Calculated properties

Y4ZnN3 (P6_3/mmc) was studied in r²SCAN+rVV10, where its near-Fermi-level density of states (DOS, window half-width ≈ 0.4 eV) equals 0.393 states/eV per atom.

Within DFT-PBEsol, MnRh6Cd4In (Amm2) is found to have a volume of 15.6 Å³ per atom.

Within DFT-r2SCAN, a (11-20)-oriented Zr2ZnN surface (R-3m) (d_slab = 8.1 Å) is found to have a surface energy of 1.93 J/m².

gamma-InSe (R3m) was studied in r²SCAN+D3(BJ), where its lattice parameter a equals 4.020 Å and its c equals 25.42 Å. In experiments on it, a = 4.002, c = 24.961 Å (gamma polytype, rhombohedral, X-ray diffraction).

Within PET-OMat-S (machine-learned potential), YScS3 (Cmcm) is found to have an elastic Debye temperature θ_D of 380.6 K.

Pt2AuZn7 (P3m1) was studied in r²SCAN+D3(BJ)-ATM+SOC, where its calculated E_g equals 0.00 eV.

Nb3Rh (Pm-3n) was studied in DFT-HSE06, where its near-Fermi-level density of states (DOS, window half-width ≈ 0.4 eV) equals 0.557 states/eV per atom.

a (001)-oriented LaPdSn2 surface (Cmcm) (d_slab = 4.6 Å) was studied in DFT-PBEsol, where its surface energy equals 0.96 J/m².